Simulation summary

- monoclinic ZrPtS4 (space group P2/m, monoclinic), (100)-plane biaxial strain: -1%: r2SCAN+D3(BJ) volume per atom 20.3 Å³/atom
- tetragonal Ti3Ru2Cu (space group P4/mmm, tetragonal), ε_[001] = +1.6%, uniaxial: SG4 volume per atom 14.2 Å³/atom
- rhombohedral MgAl2GeO6 (space group R3, rhombohedral): GGA-PBEsol volume per atom 9.1 Å³/atom
- orthorhombic Y3BiO7 (space group Cmcm, orthorhombic): GGA-PBEsol volume per atom 13.7 Å³/atom
- tetragonal ordered Mg0.5Cd0.5Zn2Rh4Si (space group I4/mmm, tetragonal): r2SCAN+D3(BJ)-ATM+SOC volume per atom 13.5 Å³/atom
- monoclinic VTaSe4 (space group P2/c, monoclinic): HISS (remark: doubtful) volume per atom 22.1 Å³/atom
- monoclinic C6H2F4O2 (space group P2_1/c, monoclinic), at 1.5 GPa: r2SCAN+D3(BJ) volume per atom 9.6 Å³/atom
- Au2In2Sb (space group P-3m1): GGA-PBEsol volume per atom 23.5 Å³/atom
- AgAlS2 (space group R3m): GGA-PBEsol volume per atom 18.0 Å³/atom; vs measured: AgAlS2 (P3m1): volume 18.14 Å³/atom (diffraction)
- trigonal BaSr2Ti3O9 (space group P-3m1, trigonal): r²SCAN volume per atom 12.3 Å³/atom
- tetragonal ordered ScHf0.5Zr1.5Zn3 (space group I4mm, tetragonal): GGA-PBEsol volume per atom 17.7 Å³/atom
- BaCaRh2O8 (space group C2): CHGNet 0.3.0 (machine-learned potential) volume per atom 16.0 Å³/atom
- RbZnP (space group P-6m2): optB88-vdW volume per atom 26.2 Å³/atom
- rhombohedral YClAt2 (space group R3m, rhombohedral): r2SCAN+rVV10 volume per atom 36.2 Å³/atom
- cubic ZnF2 (zinc fluoride) (space group Fm-3m, cubic): HSE volume per atom 10.5 Å³/atom; vs measured: ZnF2 (P42/mnm): volume 11.56 Å³/atom (293 K, diffraction)
- trigonal NbWCo10 (space group P312, trigonal), at 4.5 GPa: optPBE-vdW volume per atom 11.5 Å³/atom
- tetragonal Y2NiO4 (space group I4/mmm, tetragonal): HISS volume per atom 11.8 Å³/atom
- orthorhombic Sr3GeO (space group Pnma, orthorhombic): GGA-PBEsol volume per atom 25.3 Å³/atom; vs measured: volume 25.73 Å³/atom (diffraction)
- rhombohedral Ga4Al2PSb5 (space group R3, rhombohedral), (10-10)-plane biaxial strain: -4.5%: GGA-PBEsol volume per atom 25.7 Å³/atom
- Y3Tl (space group Pm-3m): GGA-PBEsol volume per atom 27.4 Å³/atom
- tetragonal In4GeTe3 (space group I4/mmm, tetragonal): r²SCAN volume per atom 28.4 Å³/atom
- RhBiSe (space group P213), at 1.5 GPa: HSE volume per atom 20.5 Å³/atom
- monoclinic Cs2Rh2NiS4 (space group Cm, monoclinic): r²SCAN volume per atom 25.5 Å³/atom
- tetragonal ordered GaAs0.4Sb0.6 (space group I-4m2, tetragonal), ε_[110] = +1.6%, uniaxial: MACE-MPA-0+D3(BJ) (machine-learned potential) volume per atom 26.4 Å³/atom